Simulation summary

Ga2 In1 S4 (Pm, #6)
functional: LDA
near-Fermi-level density of states (DOS, window half-width ≈ 0.4 eV): 0.167 states/eV per atom

Ga3 Mg1 Ni4 (R-3m, #166)
functional: vdW-DF-cx
near-Fermi-level density of states (DOS, window half-width ≈ 0.2 eV): 0.441 states/eV per atom

H1 I2 Nd1 (R3m, #160)
functional: MACE-MPA-0+D3(BJ) (machine-learned potential)
remark: not the ground state
bulk elastic modulus: 20 GPa

Ge4SeTe3 (Cm)
functional: PBEsol
bulk elastic modulus: 45 GPa

Co1 Fe7 (Fm-3m, #225)
functional: r2SCAN
remark: doubtful
average volume per atom: 12 Å³/atom

BaHfSb2O8 (P-3m1)
functional: PBEsol
computed E_gap: 2.4 eV

Ga1 In1 Mg1 S4 (R3m, #160)
functional: SevenNet-l3i5 (machine-learned potential)
c44: 22.03 GPa
Poisson's ratio from the Hill-averaged bulk and shear moduli: 0.380
isotropic aggregate V_P: 4.935 km/s
polycrystalline transverse sound velocity: 2.173 km/s
Debye temperature (elastic): 260.1 K

oP10-FeB₄, +3% (001) biaxial strain, out-of-plane dimension fixed
functional: M11-L
computed E_gap: 0.0 eV
expt.: unstrained FeB4 (Pnnm): band gap 0 eV (a metal, no gap)

Hf2Ti4NiSb (Pm)
functional: r2SCAN
average volume per atom: 18 Å³/atom

Cr1 F6 Li2 Na1 (R-3, #148), lattice parameters set to NaLi₂MoF₆ values
functional: PBEsol
largest atomic spin magnetic moment: 2.811 μB

B5 C1 Si4 Ti10 (Pm, #6), ε_[100] = +0.5%, uniaxial
functional: HSE06
computed E_gap: 0.0 eV

Ag5 Sb1 Se4 (C2/m, #12)
functional: PET-MAD-S 1.6 (machine-learned potential)
average volume per atom: 22 Å³/atom

CClN (I4mm), at 3 GPa
functional: r2SCAN
hole effective mass m_h* harmonically averaged over directions: 1.252 m₀

Al1 Ca4 Co2 Ga1 Ir2 (C2, #5)
functional: r2SCAN
remark: doubtful: it includes the strain energy of another functional's geometry
formation energy per atom: -0.4 eV atom⁻¹

Sr2Ni3Sb4 (P-4m2)
functional: PET-OMat-S (machine-learned potential)
remark: without LO-TO splitting
highest Γ-point phonon frequency: 228 1/cm

Mn1 Mo5 Pt4 (P4/mmm, #123)
functional: BEEF-vdW
remark: doubtful: it includes the strain energy of another functional's geometry
formation energy per atom: -0.1 eV atom⁻¹

C4 Cr4 Y1 (I4/m, #87)
functional: r2SCAN
remark: doubtful
net magnetization: 0.4 Bohr magnetons per atom

Ti3Co7 (C2/m)
functional: PBEsol
near-Fermi-level density of states (DOS, window half-width ≈ 0.2 eV): 1.105 states/eV per atom

C₄H₇I₂NS₂ (Cc, #9)
functional: PBEsol
average volume per atom: 15 Å³/atom
expt.: volume 15.58 Å³/atom (293 K, diffraction)

Ba3 Ca1 O8 Sn2 (P-3m1, #164)
functional: r²SCAN0
computed lowest direct bandgap: 5.677 eV

Ni1 Ta3 (Pm-3n, #223), lattice parameters set to Ta₃Pd values
functional: r²SCAN+rVV10
near-Fermi-level density of states (DOS, window half-width ≈ 0.2 eV): 0.973 states/eV per atom
largest atomic spin magnetic moment: 0.000 μB

Pb1 Se7 Te1 Zn7 (P3m1, #156)
functional: r2SCAN
CBM effective mass: 0.92 m₀

Ga1 Hg1 V1 Zn1 (Pmma, #51)
functional: vdW-DF-cx
near-Fermi-level density of states (DOS, window half-width ≈ 0.4 eV): 0.599 states/eV per atom

Ge4 Rh1 (P3₁21, #152)
functional: HSE06
formation energy per atom: -0.2 eV atom⁻¹